Simulation summary

| Compound | Space group | System | Method | Volume [Å³ per atom] | experiment |
|---|---|---|---|---|---|
| Al3 As3 Ga2 Sb2 | No. 160 | +1% equibiaxial strain in (11-20) | DFT (PBEsol) | 25.7 | - |
| Co1 Ni4 Si10 | No. 166 | -1% axial strain in the [0001] direction | GFN1-xTB (tight binding) | 14.6 | - |
| Au1 Ga1 S1 Te1 | No. 39 | - | PET-OMat-S (machine-learned potential) | 26.5 | - |
| Na2SO4-V | - | +3% axial strain in the [100] direction | PET-MAD-S 1.6 (machine-learned potential) | 12.6 | unstrained Na2SO4 (Fddd): volume = 12.67 Å³/atom (diffraction) |
| Hf3 O8 Ti1 | No. 71 | +2.25% equibiaxial strain in (001) | PET-OMAD-S (machine-learned potential) | 12.3 | - |
| Al2 As1 P1 | No. 160 | - | rSCAN | 21.6 | - |
| Hf1 N6 Nb5 | No. 187 | - | PET-OMat-S (machine-learned potential) | 11.0 | - |
| As1 In2 P1 | No. 8 | - | PET-OMat-S+D3(BJ) (machine-learned potential) | 27.0 | - |
| C1 Ge1 Si2 | No. 160 | +0.5% equibiaxial strain in (0001) | DFT (LDA) | 14.6 | - |
| Al1 Ga1 N3 Y1 | No. 4 | - | DFT (PBEsol) | 12.7 | - |
| Bi1 Br8 Nb1 | No. 12 | - | PET-OMat-S+D3(BJ) (machine-learned potential) | 32.5 | - |
| La2V6Co11 | R-3m | - | DFT (PBE) | 13.7 | - |
| TiMoN2 | Cc | -1.5% biaxial strain in the (100) plane | PET-OMat-S (machine-learned potential) | 9.8 | - |
| In2 N1 Sb1 | No. 160 | - | PBE+D3 | 24.6 | - |
| Al2 Bi1 O6 Ti1 | No. 146 | - | DFT (PBEsol) | 10.4 | - |
| As2 Ga1 In2 Sb1 | No. 44 | -0.75% equibiaxial strain in (001) | MACE-MPA-0 (machine-learned potential) | 29.6 | - |